Simulation summary

- Na14MnCoO9 (P3): r²SCAN calculated band gap on the k-point mesh, which may exceed the true gap (0 if below 0.1 eV) 0.43 eV
- HfW (Pm-3m): PET-OMAD-S (machine-learned potential) volume per atom 17.9 A^3/atom
- TiTaAlC (P-3m1), -3% biaxial strain in the (0001) plane: GGA-PBEsol unit-cell edge length a 2.966 angstrom, lattice parameter c 14.01 angstrom, calculated density 8.334 g/cc, mean NN distance 2.291 angstrom, min. Ta–1NN distance 2.141 angstrom, longest center-to-vertex distance in the Ta coordination polyhedron 2.141 angstrom
- VSi (Cmmm), on the lattice of TiSi: MACE-MPA-0 (machine-learned potential) (remark: without LO-TO splitting) highest-frequency Γ mode without LO–TO splitting 268 cm-1
- Ga5AlP3As3 (Pmm2), +2% uniaxial strain along [001], other dimensions held: GGA-PBE conduction-band effective mass 0.08 m_e
- CsLiClBr (R3m), at 0.5 GPa: GGA-PBE calculated band-gap energy 4.24 eV
- ordered SnS0.5Se0.5, two-dimensional structure: HSE calculated band-gap energy 1.31 eV
- Co3Te4 (Fd-3m), +1% biaxial strain in the (001) plane: GGA-PBEsol magnetic moment 0.05 μ_B/atom
- SnGeSi2O8 (C2): GGA-PBE calculated band-gap energy 3.31 eV
- GaAl2P3 (P3m1): HSE06@PBE calculated direct band gap 2.959 eV
- ZnSnO3 (C2/m), -1% uniaxial strain along [010]: GGA-PBEsol volume per atom 12.2 A^3/atom
- cubic CsO4Cl: GGA-PBE calculated direct band gap 5.339 eV
- CuSn2 (I4/mmm), on the lattice of AgSn2: GGA-PBEsol mean NN distance 2.877 angstrom, Cu-site bond length averaged over the 12 nearest neighbours 2.992 angstrom
- SnTe5, two-dimensional structure: optB86b-vdW density of electronic states g(E) within roughly 0.2 eV on either side of the Fermi level 0.416 states/eV per atom
- NiFe (Cm), -1% biaxial strain in the (001) plane: MEAM (force field) volume per atom 11.4 A^3/atom [experiment: unstrained NiFe (P4/mmm): volume = 11.49 Å³/atom (diffraction)]
- Ta4Ru2C3N3 (P-62m): SevenNet-l3i5 (machine-learned potential) formation enthalpy -0.41 eV atom⁻¹
- Li5SbO5 (C2/m), +1.5% uniaxial strain along [001]: HSE06@PBE calculated direct band gap 5.072 eV
- RuFe (Cm): MACE-MPA-0 (machine-learned potential) bulk modulus 181 GPa
- HfZrNb2O8 (P2/m), +1.6% uniaxial strain along [001]: GGA-PBE (remark: doubtful) density of electronic states g(E) within roughly 0.4 eV on either side of the Fermi level 0.635 states/eV per atom
- rhombohedral InSe, +1% biaxial strain in the (0001) plane: LDA volume per atom 28.5 A^3/atom
- InGaAlN3 (P3m1), -2.25% biaxial strain in the (0001) plane: r²SCAN calculated band-gap energy 1.05 eV
- Sn3Si (P-4m2), -4.5% biaxial strain in the (100) plane: GGA-PBE calculated band-gap energy 0.00 eV
- KNbCl6 (P21): optB88-vdW calculated band-gap energy 2.04 eV
- Zn6S3SeTe2 (P3m1): GGA-PBEsol unit-cell edge length a 3.986 angstrom, lattice parameter c 19.66 angstrom, calculated density 5.049 g/cc, mean NN distance 2.389 angstrom, min. Se–1NN distance 2.424 angstrom, longest center-to-vertex distance in the Se coordination polyhedron 2.446 angstrom